Calculated properties

Calculations on AlGa4In2P7 in Imm2 (under uniaxial strain of +2% in the [100] direction, other dimensions fixed) with HSE06 yield a calculated band gap of 1.9 eV. With HSE06, we obtain for CsSiS3 in P-1 (+0.75% [100] uniaxial strain) a calculated band gap of 3.3 eV. With PET-OMAD-S (machine-learned potential), we obtain for ordered Sb0.5As0.5Bi3 in R3m (remark: without LO-TO splitting) a top optical phonon of 136 cm⁻¹. Calculations on Cu2GeSSe2 in Cmc2_1 ((010)-plane biaxial strain: +1.2%) with LDA (remark: doubtful: the gap is so narrow that the bands may be crossed or inverted) yield a calculated smallest direct gap of 0.055 eV. Calculations on CaAs2 in C2/m with SevenNet-0 (machine-learned potential) yield a volume of 24 Å³ per atom. With HSE06+D3(BJ), we obtain for In4Se3S in R3m (+1% biaxial strain in the (0001) plane) a volume of 28 Å³ per atom. With HSE03, we obtain for CuF2 in Cmce a net moment of 0.3 μB per atom. Calculations on SiS2 in P6_322 with PBEsol (remark: without LO-TO splitting) yield a top optical phonon of 617 cm⁻¹. In the lab, SiS2 (bulk chain structure of edge-sharing tetrahedra, Ibam) shows a highest zone-centre phonon of 630 cm⁻¹ (Raman). Calculations on Sr2GeO4 in Fddd with r2SCAN yield an energy of formation of -2.7 eV per atom. With AM05, we obtain for YCdCsF6 in P312 (remark: doubtful: it includes the strain energy of another functional's geometry) an energy of formation of -3.1 eV per atom. With DD-r²SCANH, we obtain for W2BiCuO8 in P1 ((001)-plane biaxial strain: +1%) a calculated smallest direct gap of 2.580 eV. In the lab, unstrained W2BiCuO8 (P1) shows a smallest direct gap of 1.91 eV (powder, UV-visible absorption). Calculations on BiLiK2 in Cmcm with HSE06 yield an energy of formation of -0.5 eV per atom.